{"formula": "CsCl-type LiAu", "sg": "Pm-3m", "xc": "GGA-PBE", "remark": "doubtful", "mean Fermi velocity [10⁵ m/s]": 11.11}
{"formula": "Sn₂SeTe", "case": "two-dimensional structure, +2% equibiaxial in-plane strain", "xc": "GGA-PBEsol", "energy relative to the unstrained cell [meV/atom]": 8.645, "mean in-plane stress, positive in tension [N/m]": 1.399}
{"formula": "Si₃GeO₈", "sg": "No. 5", "case": "under +3.38% shear between [010] and [001]", "xc": "GGA-PBEsol", "calculated smallest direct gap [eV]": 4.737}
{"formula": "ScN", "sg": "P63/mmc", "xc": "MACE-MPA-0+D3(BJ) (machine-learned potential)", "energy of formation [eV per atom]": -1.99, "observed": "ScN (Fm-3m): formation enthalpy -68 kcal/mol, or -1.47 eV/atom (298 K)"}
{"formula": "Mg2Zn4SSe5", "sg": "P3m1", "case": "+1.6% biaxial strain in the (0001) plane", "xc": "MACE-MPA-0+D3(BJ) (machine-learned potential)", "volume [Å³ per atom]": 23.9}
{"formula": "MgMnO2", "sg": "Cm", "xc": "SCAN", "remark": "not the ground state; doubtful: it includes the strain energy of another functional's geometry", "energy of formation [eV per atom]": -2.33}
{"formula": "Ge2Bi3SbTe8", "case": "sheet, +1.5% biaxial strain in its plane", "xc": "GGA-PBEsol", "energy relative to the unstrained cell [meV/atom]": 3.121, "mean in-plane stress, positive in tension [N/m]": 1.526}
{"formula": "CuPt-ordered In₂AsSb", "sg": "No. 160", "case": "under biaxial strain of +0.5% in the (10-10) plane", "xc": "GGA-PBEsol", "lattice constant c [Å]": 21.99, "density [g/cm³]": 5.600, "mean distance to the nearest neighbour [Å]": 2.691, "shortest distance from In to its first shell of neighbours [Å]": 2.644, "longest distance from In to its first shell of neighbours [Å]": 2.832, "strain normal to the (10-10) plane [%]": -0.399}
{"formula": "B11 TiAu", "sg": "P4/nmm", "xc": "r2SCAN+rVV10", "density of states within about 0.2 eV of the Fermi level [states/eV per atom]": 0.491, "mean Fermi velocity [10⁵ m/s]": 4.506}
{"formula": "Cd₃HgTe₄ (cadmium mercury telluride)", "sg": "No. 8", "case": "under biaxial strain of +2% in the (100) plane", "xc": "MACE-MPA-0 (machine-learned potential)", "volume [Å³ per atom]": 37.8}
{"formula": "TiWO₅ (titanium tungsten oxide)", "sg": "No. 26", "case": "under +2.25% shear between [001] and [010]", "xc": "GGA-PBE", "remark": "doubtful: the cell may not be fully relaxed", "calculated band gap [eV]": 0.84}
{"formula": "TaNb3S4Se4", "sg": "P3m1", "xc": "PBE+D3(BJ)", "volume [Å³ per atom]": 20.0}
{"formula": "Al2TaNbO8", "sg": "Pnc2", "case": "+1.5% biaxial strain in the (100) plane", "xc": "r²SCAN", "hole mass (harmonic mean over directions) [m_e]": 1.485, "energy relative to the unstrained cell [meV/atom]": 5.826, "mean in-plane stress, positive in tension [GPa]": 6.386}
{"formula": "wurtzite AlSb", "sg": "P63mc", "xc": "GGA-PBE", "calculated band gap [eV]": 0.94, "observed": "AlSb (F-43m): band gap 1.6 eV"}
{"formula": "ferroelectric orthorhombic zirconia", "case": "under biaxial strain of -0.5% in the (001) plane", "xc": "GGA-PBEsol", "longest distance from Zr to its first shell of neighbours [Å]": 2.243, "strain normal to the (001) plane [%]": 0.347}
{"formula": "epsilon-iron monosilicide", "case": "under biaxial strain of +0.5% in the (111) plane", "xc": "HSE06", "remark": "doubtful: the k-points may have missed a band edge, or a crossing of bands", "calculated smallest direct gap [eV]": 1.452, "observed": "unstrained FeSi (P213): smallest direct gap 0.08 eV (single crystal, 4.2 K, infrared reflectivity and THz spectroscopy)"}